{"formula": "Mo₂Ta₂CN", "sg": "Pm, #6", "xc": "r²SCAN", "mass density [g cm⁻³]": 12.35, "mean nearest-neighbor separation [Å]": 2.124, "lattice constant a [Å]": 4.702, "lattice parameter b [Å]": 3.095, "unit cell dimension c [Å]": 5.359, "conventional unit cell angle β [degrees]": 90.03}
{"formula": "Nb₅Pb intermetallic", "sg": "Cmmm, #65", "xc": "HSE06", "K_0 [GPa]": 171}
{"formula": "Ni3Sn-type lanthanum trialuminide", "sg": "P6₃/mmc, #194", "xc": "optB88-vdW", "V/N [Å3/atom]": 22.5}
{"formula": "Nb₆Mo₅W intermetallic", "sg": "Imm2, #44", "xc": "PET-MAD-S 1.6 (machine-learned potential)", "E_f [eV per atom]": -0.04}
{"formula": "In₂PSb", "sg": "R3m, #160", "xc": "HSE06", "remark": "doubtful: it includes the strain energy of another functional's geometry", "E_f [eV per atom]": -0.22}
{"formula": "Al₂ZnNiIr₂Ta₃", "sg": "Amm2, #38", "xc": "r2SCAN+SOC", "theoretical electronic band gap [eV]": 0.00}
{"formula": "AuAsO₄", "sg": "C2/c, #15", "case": "on the lattice of AuPO4", "xc": "r2SCANh", "theoretical electronic band gap [eV]": 3.31}
{"formula": "CdLi₂GeS₃Se", "sg": "Cm, #8", "xc": "PBEsol", "remark": "doubtful", "direction-averaged hole mass m_h (harmonic mean) [m0]": 1.301}
{"formula": "Y2AlSi2", "sg": "Immm", "case": "+1% biaxial strain in the (001) plane", "xc": "PET-OMAD-S (machine-learned potential)", "V/N [Å3/atom]": 20.1, "expt.": "unstrained Y2AlSi2 (Immm): volume 20.17 Å³/atom (diffraction)"}
{"formula": "La2Ni8AlSi", "sg": "Immm", "xc": "r²SCAN", "remark": "without LO-TO splitting", "highest Γ-point phonon frequency [1/cm]": 361}
{"formula": "SnPb₄S₄Se", "sg": "R3̄m, #166", "xc": "HSE06", "V/N [Å3/atom]": 26.7}
{"formula": "Nb₂MoCN₂", "sg": "I4/mmm, #139", "xc": "LAK", "DOS within ~0.2 eV of E_F [states/eV per atom]": 0.539}
{"formula": "GaBAsSb", "sg": "I2₁2₁2₁, #24", "xc": "B3PW91", "theoretical electronic band gap [eV]": 1.34}
{"formula": "manganese gold nitride Mn₃AuN", "sg": "P4̄m2, #115", "xc": "MACE-MPA-0 (machine-learned potential)", "remark": "doubtful", "E_f [eV per atom]": -0.24}
{"formula": "BaFCl", "sg": "P4/nmm, #129", "xc": "QSGW", "theoretical electronic band gap [eV]": 9.06}
{"formula": "PdRb₂F₃Br", "sg": "Amm2, #38", "xc": "PBEsol", "V/N [Å3/atom]": 22.4}
{"formula": "YScPdCu intermetallic", "sg": "Amm2, #38", "xc": "HSE06", "DOS within ~0.2 eV of E_F [states/eV per atom]": 0.569, "average band velocity magnitude at E_F [10⁵ m/s]": 4.455}
{"formula": "cadmium magnesium zinc sulfide Cd₂Mg₃ZnS₆", "sg": "Cm, #8", "xc": "r2SCAN+D4", "direction-averaged hole mass m_h (harmonic mean) [m0]": 0.622}
{"formula": "zirconium gallium silicide Zr₄GaSi", "sg": "I422, #97", "xc": "HSE06", "remark": "without LO-TO splitting", "highest Γ-point phonon frequency [1/cm]": 306}
{"formula": "SnCSi", "sg": "Imm2, #44", "case": "-1.2% biaxial strain in the (001) plane", "xc": "HSE06", "DOS within ~0.2 eV of E_F [states/eV per atom]": 0.168, "E_strained − E_unstrained [meV per atom]": 2.514, "average in-plane stress (tensile positive) [GPa]": -2.006}
{"formula": "LiHfPdGa", "sg": "F-43m", "xc": "WC", "V/N [Å3/atom]": 15.2}
{"formula": "BiFe₂SbO₈", "sg": "Immm, #71", "case": "+1.6% uniaxial strain along [100]", "xc": "r2SCAN+rVV10", "magnetic moment [μ_B/atom]": 0.00}
{"formula": "tin cadmium sulfide Sn₅CdS₆", "sg": "C2/m, #12", "case": "on the lattice of Pb5CdS6", "xc": "PBEsol", "theoretical min. direct gap [eV]": 0.284}
{"formula": "Ga₄P₃Sb", "sg": "I4̄2m, #121", "xc": "r²SCAN", "remark": "without LO-TO splitting", "highest Γ-point phonon frequency [1/cm]": 368}